[r2SCAN+SOC] tetragonal CaLaS₂(110) slab (#123), film thickness 17.2 Å: work function = 1.91 eV
[TM] orthorhombic YRh₂Bi₂ (#59) (remark: doubtful: it includes the strain energy of another functional's geometry): energy of formation = -0.50 eV/atom
[r2SCAN-L] monoclinic In₃GaAs₂Sb₂(100) slab (#12), film thickness 20.1 Å (remark: doubtful: it includes the strain energy of another functional's geometry): surface energy = 0.55 J/m2
[DFT (LDA)] NbPtCu2Ni2 (Imm2) (remark: doubtful: it includes the strain energy of another functional's geometry): energy of mixing from NbPtCu4 and NbPtNi4 in the F-43m structure = 4.288 meV/atom
[DFT-r2SCAN] Au4GaSnSb2 (I4/mmm): energy of formation = -0.05 eV/atom
[r2SCAN+rVV10] monoclinic CoCu₂In₃ (#12): density of states within about 0.4 eV of the Fermi level = 0.375 states/eV per atom
[GFN1-xTB (tight binding)] triclinic Nb₂W₂S₇Te (#1): density of states within about 0.4 eV of the Fermi level = 0.612 states/eV per atom
[r2SCAN+SOC] tetragonal HfNb₂Mo₃ (#123), Ta atom occupying a Nb lattice site, 1/8 substitution: density of states within about 0.4 eV of the Fermi level = 1.014 states/eV per atom
[DFT-PBEsol] AuGa, film with its surfaces parallel to the (101̄0) planes, film thickness ~10 Å: work function = 4.28 eV
[DFT-r2SCAN] monoclinic Cs₂Tl₃Cl₅ (#12) (remark: doubtful): hole mass (harmonic mean over directions) = 2.234 m_e
[DFT-PBEsol] Au₃InGaSb, film with its surfaces parallel to the (100) planes, ≈8-Å-thick layer with the outermost In substituted by Al, indices in the ordered crystal's lattice basis: work function = 4.35 eV
[mBEEF] monoclinic PtSeTe(010) slab (#12), film thickness 8.0 Å: density of states within about 0.2 eV of the Fermi level = 0.601 states/eV per atom
[optB88-vdW] SrCaScAgTe4 (P2/m): volume = 30.8 Å³/atom
[PET-MAD-S 1.6 (machine-learned potential)] rhombohedral V₃Mo₃Si₂ (#155), Sb atom occupying a Si lattice site, 1/8 substitution: substitution energy = 1.40 eV
[DFT-HSE06] tetragonal Mg₂CdZn₂Te₅(100) slab (#119), film thickness 4.4 Å: electron affinity = 3.00 eV
[DFT-HSE06] K2NiF4-type Ba₂SnO₄, Re atom occupying a Sn lattice site, 1/5 substitution (remark: doubtful: differences from other cells or methods may come from unequal k-meshes, smearings or other settings): largest spin moment on one atom = 1.732 μB
[DFT-HSE06] tetragonal W₂RhCo (#139), Ru atom occupying a Co lattice site, 1/8 substitution: density of states within about 0.4 eV of the Fermi level = 0.405 states/eV per atom
[PET-OMat-S (machine-learned potential)] tetragonal MnPdGa₂ (#123): elastic constant C44 = 60.03 GPa, Poisson's ratio (Hill average) = 0.351, longitudinal speed of sound in a polycrystal = 4.555 km/s, transverse speed of sound in a polycrystal = 2.183 km/s, elastic Debye temperature = 301.8 K
[HISS] δ′-Ti2N (I41/amd): calculated band gap = 0.00 eV
[r2SCAN+rVV10] rhombohedral SnS₂ (#166), Fe atom occupying a Sn lattice site (site 1 of 2), 1/12 substitution: net spin moment of the cell = 2 μB, largest spin moment on one atom = 2.284 μB
[DFT-r2SCAN] reidite (ZrSiO₄): density = 5.143 g/cm³, mean distance to the nearest neighbour = 1.734 Å, lattice constant a = 4.742 Å, lattice constant c = 10.53 Å, mean distance from Si to its 4 nearest neighbours = 1.651 Å; vs experimental value: density 5.19 g/cm³ (scheelite type), a = 4.776, c = 10.62 Å (diffraction)
[PET-MAD-S 1.6 (machine-learned potential)] trigonal Au₃In₄Bi₃ (#156): shear modulus (Hill average) = 5.50 GPa, Young's modulus (Hill average) = 15.95 GPa, elastic constant C11 = 59.24 GPa, elastic constant C12 = 52.61 GPa, elastic constant C13 = 47.51 GPa, elastic constant C33 = 71.95 GPa
[DFT-PBEsol] monoclinic Ta₈HfVB₁₂ (#12): density of states within about 0.4 eV of the Fermi level = 0.257 states/eV per atom, energy of mixing from Ta4VB6 and Ta4HfB6 in the Cmmm structure = 7.218 meV/atom
[DFT-HSE06] tetragonal Zr₄TiIn₃ (#139) (remark: doubtful: it includes the strain energy of another functional's geometry): energy of formation = -0.30 eV/atom